DFT results

crystal & symmetry & theory & volume [Å³ per atom] & lab value \\
\hline
monoclinic AsSe$_6$Sn$_4$ & Cc & r²SCAN+rVV10 & 28.3 & - \\
monoclinic Cs$_3$HO$_8$Se$_2$ & P2$_1$/m & r2SCAN meta-GGA & 19.5 & volume 18.91 Å³/atom (diffraction) \\
Tl2Cu2CrSe4 & C2/m & r2SCAN meta-GGA & 22.3 & - \\
tetragonal Mn$_4$Ti$_5$V & P4/mmm & r2SCAN meta-GGA & 14.8 & - \\
orthorhombic AgBa$_3$Pt & Cmmm & r2SCAN meta-GGA & 40.7 & - \\
alpha-cesium fluorosulfite & - & r2SCAN meta-GGA & 21.1 & - \\
monoclinic AsBa$_6$Br$_3$N$_2$ & C2/m & r²SCAN+rVV10 & 31.6 & - \\
triclinic Ag$_2$Cl$_8$HfTl & P$\bar{1}$ & r²SCAN+rVV10 & 25.9 & - \\
tetragonal Ag$_4$LaMg$_8$ & I4/mmm & r2SCAN meta-GGA & 21.2 & - \\
tetragonal Ga$_2$MgSn$_2$ & P4/mbm & r2SCAN meta-GGA & 22.5 & - \\
triclinic FeLi$_2$O$_6$W & P1 & r²SCAN+U & 9.8 & - \\
monoclinic K$_3$PrTb$_2$Te$_6$ & C2/m & r²SCAN+rVV10 & 35.8 & - \\
trigonal AgMnO$_6$Pu & P$\bar{3}$1c & r2SCAN meta-GGA & 12.8 & - \\
monoclinic Cl$_8$Ga$_2$Mn & C2/m & r²SCAN+U+rVV10 & 25.9 & - \\
FeAs & P63/mmc & r2SCAN meta-GGA & 15.1 & FeAs (Pnma): volume 13.82 Å³/atom (diffraction) \\
orthorhombic BOTi$_3$ & Cmcm & r2SCAN meta-GGA & 11.5 & - \\
triclinic La$_2$O$_{13}$Te$_2$W$_2$ & P$\bar{1}$ & r2SCAN meta-GGA & 14.4 & - \\
orthorhombic Ba$_2$O$_5$Ti$_2$ & Pmmm & r²SCAN+U & 14.4 & - \\
orthorhombic GaSe$_3$V & Pnma & r2SCAN meta-GGA & 24.3 & - \\
triclinic SrB$_2$O(OH)$_6$·2H$_2$O & P$\bar{1}$ & r²SCAN+rVV10 & 8.2 & - \\
monoclinic Al$_2$Sr$_8$Zn & C2/m & r2SCAN meta-GGA & 39.9 & - \\
K3OAt & Pm-3m & r²SCAN+rVV10 & 29.8 & - \\
triclinic F$_{11}$OV$_4$ & P1 & r²SCAN+U & 12.6 & - \\
monoclinic K$_6$OS$_6$Si$_2$ & P2$_1$/c & r²SCAN+rVV10 & 25.8 & - \\